Within PBEsol, B3As2Sb (P3m1) (remark: without LO-TO splitting) is found to have a highest-frequency Γ mode without LO–TO splitting of 694 cm^-1. WVNb (I4mm) (in the unit cell of VCrW) was studied in SevenNet-l3i5 (machine-learned potential) (remark: without LO-TO splitting), where its highest-frequency Γ mode without LO–TO splitting equals 260 cm^-1. Within PET-MAD-S 1.6+D3(BJ) (machine-learned potential), SnHf2S6 (P-3m1) (at 1 GPa) (remark: without LO-TO splitting) is found to have a highest-frequency Γ mode without LO–TO splitting of 372 cm^-1. NiIn5 (P4/mmm) was studied in PBEsol (remark: without LO-TO splitting), where its highest-frequency Γ mode without LO–TO splitting equals 153 cm^-1. Al4Ga2PNAs4 (Cm) (strained +4.5% in shear between [001] and [010]) was studied in HSE06 (remark: without LO-TO splitting), where its highest-frequency Γ mode without LO–TO splitting equals 622 cm^-1. Within HSE06, LiAu3Y4 (P4/mmm) (remark: without LO-TO splitting) is found to have a highest-frequency Γ mode without LO–TO splitting of 332 cm^-1. InAl3PSb3 (R3m) (-1% uniaxial strain along [11-20]) was studied in PBEsol (remark: without LO-TO splitting), where its highest-frequency Γ mode without LO–TO splitting equals 417 cm^-1. Within r2SCAN+D3(BJ), epsilon-InSe (remark: without LO-TO splitting) is found to have a highest-frequency Γ mode without LO–TO splitting of 229 cm^-1. Measurements on it find a highest zone-centre phonon of 226 cm⁻¹ (Raman scattering). Within r²SCAN, AcKTe2 (P6_3/mmc) (remark: without LO-TO splitting) is found to have a highest-frequency Γ mode without LO–TO splitting of 142 cm^-1. Within PET-OMat-S (machine-learned potential), Ag2CoSnS4 (I-42m) (remark: not the ground state; without LO-TO splitting) is found to have a highest-frequency Γ mode without LO–TO splitting of 292 cm^-1. AgPtTi (P4/nmm) was studied in HSE06 (remark: without LO-TO splitting), where its highest-frequency Γ mode without LO–TO splitting equals 268 cm^-1. Within PBEsol, GaAg2LaS4 (I-4) (remark: without LO-TO splitting) is found to have a highest-frequency Γ mode without LO–TO splitting of 333 cm^-1. Within MACE-MPA-0 (machine-learned potential), AgSr2Si (Amm2) (remark: doubtful: it relaxed to a cell whose proportions differ from the given one's by over 8%; without LO-TO splitting) is found to have a highest-frequency Γ mode without LO–TO splitting of 222 cm^-1. WPt5 (P-62m) (at 1.5 GPa) was studied in CHGNet 0.3.0 (machine-learned potential) (remark: without LO-TO splitting), where its highest-frequency Γ mode without LO–TO splitting equals 141 cm^-1. Within PBEsol, GdCuO2 (P63/mmc) (-3% biaxial strain in the (0001) plane) (remark: without LO-TO splitting) is found to have a highest-frequency Γ mode without LO–TO splitting of 725 cm^-1. MgCd2STe2 (I-4m2) was studied in PBEsol (remark: without LO-TO splitting), where its highest-frequency Γ mode without LO–TO splitting equals 284 cm^-1. Within PET-OMat-S (machine-learned potential), SnHf3O8 (C2/m) (remark: without LO-TO splitting) is found to have a highest-frequency Γ mode without LO–TO splitting of 756 cm^-1. Within PBEsol, Ni4Au (R-3m) (at 4 GPa) (remark: without LO-TO splitting) is found to have a highest-frequency Γ mode without LO–TO splitting of 305 cm^-1. CuNa5SbAs (R3m) was studied in PBEsol (remark: without LO-TO splitting), where its highest-frequency Γ mode without LO–TO splitting equals 284 cm^-1. Within PBEsol, V6CN5 (Amm2) (remark: without LO-TO splitting) is found to have a highest-frequency Γ mode without LO–TO splitting of 756 cm^-1. Al3Fe2Mn (P4/mmm) was studied in SOGGA (remark: without LO-TO splitting), where its highest-frequency Γ mode without LO–TO splitting equals 363 cm^-1. WN2 (P-6m2) was studied in PBEsol (remark: without LO-TO splitting), where its highest-frequency Γ mode without LO–TO splitting equals 1092 cm^-1. Within r²SCAN, ordered InP0.8As0.2 (R3m) (remark: without LO-TO splitting) is found to have a highest-frequency Γ mode without LO–TO splitting of 333 cm^-1. Within r²SCAN, ordered GaP0.25As0.25Sb0.5 (Pmm2) (uniaxial strain ε = +1.5% along [010]) (remark: without LO-TO splitting) is found to have a highest-frequency Γ mode without LO–TO splitting of 324 cm^-1. Within r²SCAN, ordered Sc0.625Al0.375N (P4mm) (remark: without LO-TO splitting) is found to have a highest-frequency Γ mode without LO–TO splitting of 798 cm^-1. La2S3 (C2/m) was studied in r²SCAN (remark: without LO-TO splitting), where its highest-frequency Γ mode without LO–TO splitting equals 269 cm^-1. CsCl-type AlPd (+2.4% biaxial strain parallel to (001), zero out-of-plane strain) was studied in PBEsol (remark: without LO-TO splitting), where its highest-frequency Γ mode without LO–TO splitting equals 209 cm^-1. Within HSE06, TiMg6O8 (Fm-3m) (remark: without LO-TO splitting) is found to have a highest-frequency Γ mode without LO–TO splitting of 685 cm^-1. Ti3Ir2NiAl3 (P-62m) was studied in MACE-MPA-0 (machine-learned potential) (remark: without LO-TO splitting), where its highest-frequency Γ mode without LO–TO splitting equals 295 cm^-1. Within PBEsol, ordered CaSn0.5Si0.5As2 (I-4) (remark: without LO-TO splitting) is found to have a highest-frequency Γ mode without LO–TO splitting of 406 cm^-1. Within PBEsol, Bi2BaLi4 (R-3m) (remark: without LO-TO splitting) is found to have a highest-frequency Γ mode without LO–TO splitting of 357 cm^-1. CsAsS2 (R-3m) was studied in PBEsol (remark: without LO-TO splitting), where its highest-frequency Γ mode without LO–TO splitting equals 272 cm^-1.